compound	symmetry	system	theory	remark	result	experiment
Cu₄Al₃	C2/m	+1% equibiaxial strain in (001)	PET-OMat-S (machine-learned potential)	-	V/N 13.3 A^3/atom	-
BaHgGeSe₄	Ama2	strained +1.8% in shear between [001] and [010]	HSE06@PBE	-	theoretical smallest direct gap 2.219 eV	unstrained BaHgGeSe4 (orthorhombic, Ama2): band gap 2.49 eV
ordered Sn₀.₇₅Si₀.₂₅O₂	P2	+3% uniaxial deformation along [100]	DFT-PBEsol	doubtful	reciprocal of the direction-averaged inverse hole effective mass 2.172 m_e	-
Li4NBr	P-43m	-	DFT-PBEsol	-	V/N 20.2 A^3/atom	-
rutile-type iron(II) fluoride	-	strained +3.38% in shear between [110] and [001]	DFT-PBE	-	maximum local spin moment 3.313 μB; energy difference ΔE with respect to the unstrained lattice 1.439 meV per atom; shear stress 1.090 GPa	unstrained FeF2 (rutile, P42/mnm): ordered moment 3.93 μB (single crystal, for Fe, high-energy nonresonant magnetic x-ray diffraction)
LaCrTeO₆	P312	-	DFT-r2SCAN	-	magnetization M 0.33 μB per atom	-
ordered In₀.₇₅Ga₀.₂₅P₀.₇₅Sb₀.₂₅	Pmm2	-	PET-OMat-S (machine-learned potential)	-	bulk modulus B0 53 GPa	-
Ti₄VCrC₄	C2/m	-1.2% equibiaxial strain in (001)	DFT (LDA)	-	N(E) within ~0.2 eV of EF 0.530 states/eV per atom; energy difference ΔE with respect to the unstrained lattice 4.568 meV per atom; average in-plane stress (tensile positive) -6.043 GPa	-
DyRe₂Fe₁₀	Immm	-	DFT-PBE	-	V/N 13.1 A^3/atom	-
ordered TiSi₀.₅Ge₀.₅	Pmmm	-	PET-MAD-S 1.6 (machine-learned potential)	-	lowest zone-center optical phonon frequency (negative if imaginary) 98.55 cm-1	-
TiVGe2	R-3m	-	DFT-r2SCAN	-	ΔHf -0.24 eV per atom	-
Ba₂TiTaO₆	P4/mmm	-	MS2	doubtful: it includes the strain energy of another functional's geometry	ΔHf -3.22 eV per atom	-
Nb₅P₆	P6₃/mcm	-	DFT-r2SCAN	-	V/N 17.0 A^3/atom	-
ordered W₀.₇₅Mo₀.₂₅S₀.₅Se₁.₅	P3m1	-0.8% equibiaxial strain in (0001)	PBE+D3(BJ)	-	ε⊥ (normal to the (0001) plane) 0.302 %	-
GaBNAs	P-6m2	+2% uniaxial strain along [11-20]	DFT (LDA)	-	lowest zone-center optical phonon frequency (negative if imaginary) 30.86 cm-1	-
AgCuSn	I4/mmm	+2.4% [110] uniaxial strain, lateral dimensions fixed	DFT-PBE	-	N(E) within ~0.2 eV of EF 0.329 states/eV per atom; energy difference ΔE with respect to the unstrained lattice 2.792 meV per atom; axial stress under uniaxial loading (tensile positive) 1.974 GPa	-